DFT results

r2SCAN predicts that rhombohedral BaTi₁₆N₂₀ (space group R3̄m, rhombohedral) has a magnetization M of 0.00 μB per atom.
r2SCAN predicts that cubic SrAcAlTiO₆ (space group F4̄3m, cubic) has a formation energy from the elements of -3.54 eV atom⁻¹.
r2SCAN+rVV10 gives Li3YSb2 (space group P-3m1) a density of 4.64 g/cm^3, an E_compound − E_competing phases of -19 meV atom⁻¹, a cohesive energy per atom of 3.44 eV atom⁻¹ and a density of states at the Fermi level of 0.01 per eV per atom.
r2SCAN+rVV10 predicts that tetragonal CuGa₃As₂Te₂ (space group P4̄m2, tetragonal) has a magnetization M of 0.00 μB per atom.
HSE06 predicts that orthorhombic KSn₂I₄Br (space group Cmcm, orthorhombic) has a calculated smallest direct gap of 1.87 eV.
r2SCAN predicts that NaSr6Ni4O15 (space group R32) has a largest atom-resolved magnetic moment of 0.14 μ_B, a μ0M of 0.04 T and an unsigned degree of spin polarisation at EF of 100 %.
r2SCAN gives tetragonal EuCo₂B₂ (space group I4/mmm, tetragonal) a density of 7.55 g/cm^3, an E_compound − E_competing phases of -41 meV atom⁻¹, a cohesive energy per atom of 5.17 eV atom⁻¹ and a density of states at the Fermi level of 0.41 per eV per atom.
vdW-DF-cx gives CsSi3BP4 (space group P1) a magnetization M of 0.00 μB per atom.
r2SCAN predicts that orthorhombic Rb₂PaTaO₆ (space group Imma, orthorhombic) has a formation energy from the elements of -3.05 eV atom⁻¹.
r2SCAN+U predicts that CrAsO3 (space group Pnma) has a largest atom-resolved magnetic moment of 2.50 μ_B, a μ0M of 0.00 T and an energy gain of the FM state over the most stable alternative spin configuration of -2 meV per magnetic atom.
r2SCAN gives a neutral N vacancy in Ba9Ge3N10 (space group P63/m) a ΔM_tot per vacancy of 0.00 μ_B.
r2SCAN gives Sr7HgTa32O88 (space group C2) a volume per atom of 13.1 Å^3/atom.
HSE06 predicts that monoclinic BiTaO₄ (space group C2/c, monoclinic) has a calculated smallest direct gap of 4.16 eV, a density of 9.03 g/cm^3 and an E_compound − E_competing phases of 8 meV atom⁻¹. Experiment gives BiTaO4 (phase not stated) a density of 9.149 g/cm³ (from XRD lattice parameters). Experiment gives BiTaO4 (P-1) a band gap of 3.06 eV (powder, UV-vis diffuse reflectance).
r2SCAN predicts that the (201) monoclinic Ag₂CdSiSe₂S₂ surface (space group C2, monoclinic) has a surface energy of 0.39 J/m2.
HSE06 predicts that vaterite LuBO₃ (space group C2/c, monoclinic) has a formation energy from the elements of -3.22 eV atom⁻¹.
PBEsol predicts that the (112) orthorhombic Sc₃RuC₄ surface (space group Immm, orthorhombic) has a surface energy of 1.78 J/m2.